First-principles data

monoclinic ZrTi$_{2}$SnSe$_{8}$ (P2/m, no. 10) by optPBE-vdW => V/N 25.3 Å3/atom
rutile RuO$_{2}$ by MACE-MPA-0 (machine-learned potential) => V/N 11.0 Å3/atom [measured: volume 10.46 Å³/atom (diffraction)]
triclinic RhNi$_{3}$Ag$_{2}$ (P1, no. 1) by r²SCAN (remark: doubtful) => V/N 13.5 Å3/atom
CaHf2Ir2 (Fmmm) by LDA => V/N 20.8 Å3/atom
rhombohedral Mg$_{4}$Se$_{3}$S (R3m, no. 160) by HSE => V/N 31.8 Å3/atom
tetragonal SrNi$_{2}$Ga$_{2}$ (P4/nmm, no. 129) by GGA-PBEsol => V/N 17.2 Å3/atom
orthorhombic BaInAs (Pnma, no. 62) by r²SCAN+SOC => V/N 32.2 Å3/atom
hexagonal Zr$_{3}$CoRuSn$_{3}$ (P$\bar{6}$2c, no. 190) by GGA-PBEsol => V/N 19.1 Å3/atom
orthorhombic WMo$_{2}$Si$_{6}$ (Fmmm, no. 69) by GGA-PBEsol => V/N 13.3 Å3/atom
rhombohedral In$_{4}$Al$_{2}$P$_{3}$Sb$_{3}$ (R3, no. 146) by PET-OMAD-S (machine-learned potential) => V/N 27.7 Å3/atom
monoclinic Co$_{2}$Os$_{2}$Ga (Cm, no. 8) by MACE-MPA-0 (machine-learned potential) => V/N 12.7 Å3/atom
La5Ag4Cu (P4/mmm) by r²SCAN+rVV10 => V/N 26.5 Å3/atom